## rhombohedral B2CdO6Pb (R-3), +2.4% biaxial strain in the (10-10) plane, other dimensions held
r2SCAN results
average distance from each atom to its closest neighbor: 1.558 angstrom
shortest B–neighbor distance in the first coordination shell: 1.382 angstrom
longest center-to-vertex distance in the B coordination polyhedron: 1.384 angstrom

## tetragonal Au3Rh2 (I4/mmm)
PET-OMat-S (machine-learned potential) results
bulk modulus: 169 GPa

## tetragonal BaGa3Mg (I-4m2)
HSE06 results
V/N: 24 Å3/atom

## tetragonal AlCHf2In (P4/mmm)
MS2 results
near-Fermi-level density of states (DOS, window half-width ≈ 0.2 eV): 0.575 states/eV per atom

## Ta2N (P-31m)
rMS-RPBEl results
formation energy: -0.8 eV atom⁻¹
observed: formation enthalpy -270.7 kJ/mol (298.15 K, combustion bomb calorimetry)

## tetragonal InLa2OZr (P4/mmm)
PBEsol results
C33: 185.5 GPa
C44: 43.06 GPa
ħω_p (directional average): 3.283 eV
in-plane Drude plasma frequency: 3.084 eV
unscreened plasma frequency along c: 3.648 eV
direction-averaged resistivity scaling figure of merit (ρ0λ): 15.38 10⁻¹⁶ Ω m²

## tetragonal CaSrTe2 (P4/mmm)
LDA results
formation energy: -1.7 eV atom⁻¹

## Mg2AuNi (P4/mmm)
PBEsol results
lowest zone-center optical phonon frequency (negative if imaginary): 82.85 cm^-1

## rhombohedral Al3N4Sc (R3m), -0.75% biaxial strain in the (0001) plane
vdW-DF results
V/N: 12 Å3/atom

## cubic CrGaRu2 (Fm-3m)
r2SCAN results
remark: doubtful; without LO-TO splitting
highest-frequency Γ mode without LO–TO splitting: 232 cm^-1

## ZrPd3 (Pm-3m), on the lattice of TiPd3
optB86b-vdW results
remark: without LO-TO splitting
highest-frequency Γ mode without LO–TO splitting: 241 cm^-1

## tetragonal InKS2 (I-4m2)
PBEsol results
C13: 17.91 GPa
C33: 60.45 GPa
C44: 12.91 GPa
Hill-averaged Poisson ratio: 0.309
longitudinal wave velocity of the polycrystalline aggregate: 3.922 km/s
shear sound speed (polycrystalline): 2.063 km/s